{"formula": "trigonal PbSbAsO6", "sg": "P312, No. 149", "case": "(11-20) face, 5.1 Å thick film", "xc": "LDA", "ionization potential [eV]": 6.93}
{"formula": "rhombohedral ordered Cd0.5Zn0.5S", "sg": "R3m, No. 160", "case": "(11-20) face, 6.0 Å thick film", "xc": "PBEsol+D3(BJ)", "remark": "doubtful: it includes the strain energy of another functional's geometry", "surface energy [J/m²]": 0.66}
{"formula": "MgCd3Zn2S6", "sg": "P3m1", "case": "Al substituting for Zn (site 2 of 2), 1 in 6", "xc": "PBE", "remark": "doubtful: the moment doesn't fit the electron count, so bands are partly filled on this k-mesh", "theoretical widest gap near the Fermi level [eV]": 1.179, "theoretical gap between filled and empty levels [eV]": 0.000}
{"formula": "monoclinic ordered WS1.5Se0.5", "sg": "Cm, No. 8", "xc": "LDA", "remark": "doubtful: it includes the strain energy of another functional's geometry", "formation energy [eV per atom]": -0.91}
{"formula": "orthorhombic In2Ca2O5", "sg": "Ima2, No. 46", "case": "Sn-for-In substitution (4-fold site), on 1 of 8 sublattice sites", "xc": "PBE", "remark": "doubtful", "net spin moment of the cell [μB]": 0.257, "largest spin moment on one atom [μB]": 0.021}
{"formula": "α-cristobalite silica", "case": "(0 0 1) face, 5.2 Å thick film", "experiment": "SiO2 (amorphous): electron affinity = 0.9 eV (300 K, approximate)", "xc": "PBE", "electron affinity [eV]": 4.21}
{"formula": "W2Mo", "sg": "Cmmm", "case": "(100) surface, 9.0 Å film", "xc": "PBE", "remark": "doubtful", "density of states within about 0.2 eV of the Fermi level [states/eV per atom]": 0.871}
{"formula": "tetragonal PtBaSi3", "sg": "I4mm, No. 107", "case": "(1 0 0) face, 4.4 Å thick film", "xc": "LDA", "remark": "doubtful", "density of states within about 0.2 eV of the Fermi level [states/eV per atom]": 0.556}
{"formula": "rutile VO2", "sg": "P42/mnm", "case": "(100) surface, 9.1 Å film", "xc": "LDA", "net magnetic moment [μB per atom]": 0.33}
{"formula": "Ir2Pd3", "sg": "Immm", "case": "(001) surface, 20.3 Å film", "xc": "MACE-MPA-0 (machine-learned potential)", "surface energy [J/m²]": 1.75}
{"formula": "trigonal magnesium phosphide", "sg": "P-3m1, No. 164", "case": "(11-20) face, 10.3 Å thick film", "xc": "PBEsol", "mean distance to the nearest neighbour [Å]": 2.553, "distance between the film's outermost nuclei [Å]": 8.478, "shortest distance between two atoms [Å]": 2.499}
{"formula": "MnP-type iridium monosilicide", "sg": "Pnma, No. 62", "case": "(1 0 0) face, 5.5 Å thick film", "experiment": "IrSi (Pnma): work function = 5.08 eV (photoemission in UHV)", "xc": "rev-vdW-DF2", "work function [eV]": 5.41}
{"formula": "Mg2Be4P3N", "sg": "Cm", "xc": "PBEsol", "volume [Å³ per atom]": 12.6}
{"formula": "BiSbGa2Te6", "sg": "Pm", "case": "sheet, 2 layers", "xc": "HSE06@PBE", "remark": "doubtful", "ionization potential [eV]": 4.92}
{"formula": "IrTe2", "sg": "P-3m1", "case": "(10-10) surface, 10.2 Å film", "xc": "PET-MAD-S 1.6 (machine-learned potential)", "surface energy [J/m²]": 0.73}
{"formula": "trigonal Cd2MgO3", "sg": "P3m1, No. 156", "xc": "r²SCAN", "volume [Å³ per atom]": 14.7}